formula, space group, case, functional, remark, result, experimental value
CuPt-ordered GaInP2, R3m, "+3% biaxial strain parallel to (0001), zero out-of-plane strain", GFN1-xTB (tight binding), without LO-TO splitting, highest optical phonon frequency at Γ 316 cm^-1, "unstrained GaInP2 (alloy, F-43m): highest zone-centre phonon = 372 cm⁻¹ (infrared transmission)"
ReWS3Se, P3m1, -, PBE+D3(BJ), -, stiffness matrix element C13 15.57 GPa; stiffness matrix element C33 68.46 GPa; stiffness matrix element C44 23.08 GPa; max. atomic spin moment m_s 0.321 μB; Poisson's ratio from the Hill-averaged bulk and shear moduli 0.251, -